formula & space group & case & functional & remark & result & measured \\
\hline
NaLi₅Br₂I₄ & Cmmm & - & PBEsol & - & ΘD (elastic) 210.6 K & - \\
TiSTe & R-3m & - & HISS & - & calculated electronic band gap 0.00 eV & - \\
Nb3Ir & Pm-3n & - & r2SCAN & - & volume per atom 17.1 Å³/atom & volume 16.92 Å³/atom (diffraction) \\
Ca₄Sn₂Te₃Se₃ & C2/m & - & PBEsol & doubtful: it relaxed to a cell whose proportions differ from the given one's by over 8% & E_f -1.30 eV/atom & - \\
intermetallic MoPd₄ & I4/m & - & LDA (VWN) & - & near-Fermi-level density of states (DOS, window half-width ≈ 0.2 eV) 0.834 states/eV per atom & - \\
beryllium telluride BeTe & P4₂/mnm & +1% uniaxial strain parallel to [110] & HISS+SOC & - & calculated electronic band gap 2.57 eV & unstrained BeTe (zinc blende, F-43m): band gap 2.8 eV (300 K, indirect, optical reflection) \\
lithium oxide Li₂O & Fm-3m & +2.4% uniaxial strain parallel to [110] & HSE06 & - & calculated direct band gap 6.956 eV & - \\
Ir4P4Te3S & R3 & -3% biaxial strain in the (0001) plane & HISS & - & softest optical mode frequency at q = 0 (negative if unstable) 126.1 cm⁻¹ & - \\
intermetallic V₂Co & I4/mcm & - & PBEsol & - & bulk modulus 225 GPa & - \\
intermetallic MgTi₂Au₃ & P4/mmm & - & SOGGA & - & net magnetization 0.14 Bohr magnetons per atom & - \\
yttrium scandium aluminum nitride YScAlN₃ & P3m1 & - & PBEsol on HSE06 bands with spin–orbit coupling & - & isotropic average of the electron mobility at T = 300 K 531.9 cm²/(V s); μn (⊥ c, T = 300 K) 538.6 cm²/(V s); electron mobility along the c axis at 300 K 518.3 cm²/(V s); electron mobility μe in the loading direction at T = 300 K 538.6 cm²/(V s); mean electron mobility transverse to the applied stress at 300 K 528.5 cm²/(V s); directionally averaged hole mobility at 300 K 343.2 cm²/(V s) & - \\
intermetallic Sc₂Pd₂Zn & Immm & - & PBEsol & - & near-Fermi-level density of states (DOS, window half-width ≈ 0.2 eV) 0.669 states/eV per atom; Hill shear modulus 36.46 GPa; Hill Young's modulus EH 99.09 GPa; direction-averaged Drude plasma frequency 4.207 eV; ρ × λ (directional average) 12.66 10⁻¹⁶ Ω m²; ν_VRH 0.359 & - \\
intermetallic CuPtAl₂ & Cmmm & - & HSEsol & - & calculated electronic band gap 0.00 eV & - \\
SrCaAl₂Si₂O₈F₂ & C2 & (010)-plane biaxial strain: -2.25%, cell clamped out of plane & HSE06 & - & calculated direct band gap 7.496 eV & - \\
BaHfAs₂O₈ & C2/m & - & mBJ & doubtful & harmonic average of the effective mass of holes over crystal directions 6.223 m_e & - \\
gamma-TiAl & P4/mmm & -3% uniaxial strain along [001], other dimensions held & LDA & without LO-TO splitting & highest phonon wavenumber at q = 0 (without LO–TO splitting) 341 cm⁻¹ & - \\